Computed values

compound	space group	system	theory	result	experiment
wurtzite beryllium monoxide	-	-	DFT-r2SCAN	cell volume per atom 7 A^3/atom	volume 6.90 Å³/atom (diffraction)
α-zirconium	-	-	DFT-PBEsol	single-crystal elastic constant C13 72.41 GPa; single-crystal elastic constant C33 172.5 GPa; single-crystal elastic constant C44 22.56 GPa; polycrystalline Poisson's ratio ν (Hill average) 0.355; aggregate compressional wave velocity VP 4.576 km s⁻¹; transverse sound velocity vt of the polycrystalline aggregate 2.169 km s⁻¹	C13 65.88 GPa (hcp, single crystal, 298 K), C33 164.8 GPa (single crystal, ultrasonic), C44 32.14 GPa (α (hcp), single crystal, 298 K, adiabatic), Poisson's ratio 0.34 (polycrystal, crystal bar), longitudinal speed of sound 4.698 km/s (polycrystal, ultrasonic interferometry), transverse speed of sound 2250 m/s (hexagonal, 298 K)
TaMo3	Cmmm	-	DFT-PBEsol	N(E) within ~0.2 eV of EF 0.467 states/eV per atom; Fermi velocity averaged over the Fermi surface 7.157 10⁵ m/s; free-carrier plasma energy averaged over all directions 7.206 eV; orientationally averaged ρλ figure of merit 8.387 10⁻¹⁶ Ω m²	-
LiPN2	I-42d	at 15 GPa	DFT-r2SCAN	directionally averaged hole effective mass (harmonic mean) 1.230 mₑ	-
rhombohedral tetraaluminium tricarbide	-	external pressure of 2 GPa	DFT-PBEsol	cell volume per atom 11 A^3/atom	Al4C3 (R-3m) at ambient pressure: volume 11.42 Å³/atom (diffraction)
CaCN2	R-3m	on the lattice of CdCN2	PET-OMAD-S (machine-learned potential)	lowest zone-center optical phonon frequency (negative if imaginary) 281.2 cm^-1	-
SrCuP	P6_3/mmc	-	DFT-PBEsol	cell volume per atom 20 A^3/atom	-
ZnGeN2	R-3m	-2.4% biaxial strain in the (0001) plane	RPBE	calculated energy gap 0.8 eV	unstrained ZnGeN2 (Pna21): band gap 3.2 eV (powder, diffuse reflectance at room temperature)
zincblende aluminum monophosphide	F-43m	(001) biaxial strain, ε = -1.5%	HSE06@PBE	calculated energy gap 2.2 eV	unstrained AlP (F-43m): band gap 2.5 eV (0 K)
HfSiC2	P-4m2	-	DFT-PBEsol	formation energy per atom 0.0 eV/atom	-
InAl2Sb2As	I-4m2	-	PET-OMat-S (machine-learned potential)	Voigt–Reuss–Hill shear modulus 25.83 GPa; VRH Young's modulus 65.92 GPa; single-crystal elastic constant C11 88.68 GPa; single-crystal elastic constant C12 22.09 GPa; single-crystal elastic constant C13 37.56 GPa; single-crystal elastic constant C33 70.39 GPa	-
TiRhAl2	P4/mmm	at the lattice parameters of TiAgAl2	MACE-MPA-0 (machine-learned potential)	lowest zone-center optical phonon frequency (negative if imaginary) -28.47 cm^-1	-
CaGaC	P4/nmm	-	DFT-r2SCAN	cell volume per atom 18 A^3/atom	-
Y4BiAs3	Pm-3m	-	DFT-PBEsol	transverse sound velocity vt of the polycrystalline aggregate 2.738 km s⁻¹; Debye temperature derived from elastic moduli 307.2 K	-
HfTi2C3	P-3m1	-	DFT-PBEsol	lowest zone-center optical phonon frequency (negative if imaginary) 167.7 cm^-1; basal-plane ρe-ph at room temperature 14.50 μΩ-cm; c-axis electron-phonon resistivity at room temperature 12.94 μΩ-cm; electron-phonon coupling strength λ 0.206; mean free path le of conduction electrons at room temperature 20.27 nm	-
ZrNb2B6	R-3m	-	PET-OMAD-S (machine-learned potential)	formation energy per atom -0.9 eV/atom	-
TaNiSi	F-43m	at the lattice parameters of HfNiSi	DFT-PBEsol	N(E) within ~0.2 eV of EF 0.785 states/eV per atom; Fermi velocity averaged over the Fermi surface 3.640 10⁵ m/s; highest spin moment of any atom 0.000 μB	-
half-Heusler MgPtSb	F-43m	-	PET-OMAD-S (machine-learned potential)	cell volume per atom 21 A^3/atom	-
perovskite barium metastannate	-	external pressure of 10 GPa	HSE06@PBE	calculated lowest direct band-gap energy E_dir 3.794 eV	BaSnO3 (cubic perovskite, Pm-3m) at ambient pressure: smallest direct gap 3.57 eV (single crystal, 300 K, STEM-EELS)
OsAl2	I4/mmm	-	DFT (LDA)	calculated energy gap 0.2 eV	-
AgZnN	F-43m	-	DFT-r2SCAN	cell volume per atom 13 A^3/atom	-
antifluorite disodium telluride	-	-0.8% uniaxial strain parallel to [110]	rev-vdW-DF2	calculated lowest direct band-gap energy E_dir 2.016 eV	-
NaInO2	R-3m	+0.5% uniaxial strain along [0001]	DFT-PBEsol	conduction-band effective mass 0.27 mₑ	-
zinc-blende InP	F-43m	-1.2% uniaxial strain along [110]	DFT-PBEsol	bulk elastic modulus 69 GPa	unstrained InP (zincblende, F-43m): bulk modulus 71.1 GPa (single crystal, 300 K, from measured elastic constants, ultrasonic wave velocities)